| Formula | Symmetry | Case | expt. | Method | Remark | Result |
|---|---|---|---|---|---|---|
| In2PAs | P-4m2 | - | - | GFN1-xTB (tight binding) | - | volume per atom 27.3 Å³ per atom |
| In2GaP2As | P3m1, No. 156 | - | - | GGA-PBE | doubtful: the gap is so narrow that the bands may be inverted | electron effective mass 0.02 m₀ |
| Al4C2Ge | R3m, No. 160 | under an applied pressure of 16 GPa | - | GGA-PBEsol | - | computed Eg 0.00 eV |
| intermetallic BaMg2Bi2 | P-3m1, No. 164 | +1.5% isotropic strain within the (0001) plane | unstrained BaMg2Bi2 (P-3m1): volume 33.63 Å³/atom (diffraction) | GGA-PBE | - | volume per atom 35.6 Å³ per atom |
| indium gallium aluminum sulfide (In2GaAlS6) | Cm, No. 8 | - | - | SevenNet-0 (machine-learned potential) | without LO-TO splitting | highest Γ-point phonon frequency 358 cm-1 |
| Ge3Hf3N8 | Imm2, No. 44 | - | - | GGA-PBE | - | D_calc 8.394 g/cm3; avg. NN distance rNN 1.982 Å; a 6.002 Å; b 6.275 Å; c 9.091 Å; average Hf-site bond length (first coordination sphere) 2.149 Å |
| 2H-Au | - | - | - | WC | - | DOS within ~0.2 eV of EF 0.308 states/eV per atom; avg. Fermi velocity vF 12.80 10⁵ m/s |
| indium aluminum nitride (In2AlN3) | P-3m1, No. 164 | under an applied pressure of 4 GPa | - | GGA-PBE | - | a 3.157 Å; c 7.825 Å; D_calc 7.345 g/cm3; avg. NN distance rNN 2.207 Å; shortest bond length from Al to its first coordination sphere 2.125 Å; first-shell Al bond distance (max.) 2.125 Å |